First-principles data

Crystal & Symmetry & System & Method & Remark & Result & observed \\
\hline
monoclinic HfO2 & P21/c & (010) surface, 5.2 Å film & HSE06@PBE & - & electron affinity 1.7 eV & HfO2 (phase not stated): electron affinity = 2.7 eV \\
Fe2GeSi & P-6m2 & - & DFT (r2SCAN) & doubtful: it includes the strain energy of another functional's geometry & energy of formation -0.1 eV/atom & - \\
SnCu$_{2}$S$_{3}$ & Cc, monoclinic & (010) facet, 16.9 Å slab & HSEsol & - & electron affinity 4.7 eV & - \\
monoclinic Cs2Mg2BrCl2I3 & Pm, no. 6 & - & MACE-MPA-0 (machine-learned potential) & - & volume 38 Å³/atom & - \\
face-centered cubic Ru & - & (001) facet, 3.8 Å slab & DFT (PBE) & - & mean distance to the nearest neighbour 2.517 Å; distance between the film's outermost nuclei 1.646 Å; shortest distance between two atoms 2.517 Å & - \\
As$_{2}$Te$_{3}$ & C2/m, monoclinic & - & PBE+D3(BJ) & - & volume 27 Å³/atom & volume = 28.35 Å³/atom (300 K, diffraction) \\
ordered W$_{0.75}$Mo$_{0.25}$S$_{2}$ & P$\bar{6}$m2, hexagonal & substitutional Ta on the W site (site 1 of 2), 16.7% Ta-doped & DFT (PBE) & doubtful & net spin moment of the cell 0.066 μB; largest spin moment on one atom 0.062 μB & - \\
delta-HfN & - & - & DFT (PBE) & - & density of states within about 0.4 eV of the Fermi level 0.293 states/eV per atom & - \\
ordered Al$_{0.125}$In$_{0.125}$Ga$_{0.75}$P$_{0.25}$As$_{0.75}$ & Cm, monoclinic & - & DFT (r2SCAN) & doubtful: it includes the strain energy of another functional's geometry & energy of mixing from InGa3PAs3 and AlGa3PAs3 in the Pm structure 1.068 meV/atom & - \\
fluorite-type CoSi$_{2}$ & Fm$\bar{3}$m, cubic & - & DFT (r2SCAN) & - & density of states within about 0.4 eV of the Fermi level 0.333 states/eV per atom & - \\
Sr4Sn2BiSbP4 & Fmm2 & Ba substituting for Sr (next to 5 P and 1 Sn), 1 in 8 & DFT (PBE) & - & substitution energy 0.0 eV & - \\
wurtzite ZnSe & P63mc & neutral Li interstitial, 36-atom cell, Se-rich & PBE+D3 & doubtful: it includes the strain energy of another functional's geometry & defect formation energy 0.2 eV & - \\
LiPd$_{3}$ & Pm$\bar{3}$m, cubic & substitutional As on the Li site, 1 in every 8 substituted & revPBE & doubtful: it includes the strain energy of another functional's geometry & substitution energy 0.2 eV & - \\
BaSeS & Cc, monoclinic & (010) facet, 4.9 Å slab & PET-OMat-S (machine-learned potential) & - & surface energy 0.3 J/m2 & - \\
Pt6NiPdSi8 & Pm & - & revPBE & - & density of states within about 0.4 eV of the Fermi level 0.270 states/eV per atom & - \\
antifluorite Li$_{2}$O & - & (111) facet, 10.7 Å slab & rigid-ion Morse (force field) & - & surface energy 0.7 J/m2 & - \\
tetragonal InAgS$_{2}$ & - & (110) facet, 4.2 Å slab & PET-OMAD-S (machine-learned potential) & - & surface energy 0.3 J/m2 & - \\
PtNiSi2 & Pmn21 & (100) surface, 5.3 Å film & DFT (r2SCAN) & - & density of states within about 0.2 eV of the Fermi level 0.430 states/eV per atom & - \\
InP & - & (110) facet, 4.2 Å slab & SevenNet-0+D3(BJ) (machine-learned potential) & - & surface energy 0.7 J/m2 & surface energy = 0.86 J/m² ((110) face, fracture surface energy) \\
C49 TiSi2 & Cmcm & (001) surface, 5.4 Å film & DFT (PBE) & - & work function 4.5 eV & TiSi2 (Fddd): work function = 4 eV \\
FeSi-type RuSi & - & substitutional Al on the Si site, 1 in every 16 substituted & PET-OMAD-S (machine-learned potential) & - & substitution energy 0.3 eV & - \\
SnCdPSb & R3m, rhombohedral & (11$\bar{2}$0) facet, 6.6 Å slab & PBE+D3 & doubtful: it includes the strain energy of another functional's geometry & surface energy 0.6 J/m2 & - \\
PtCo$_{3}$Si$_{4}$ & R3, rhombohedral & - & DFT (PBEsol) & - & energy of formation -0.6 eV/atom & - \\
TiN & - & substitutional Zr on the Ti site, 12.5% Zr-doped & DFT (PBE) & - & density of states within about 0.4 eV of the Fermi level 0.402 states/eV per atom & - \\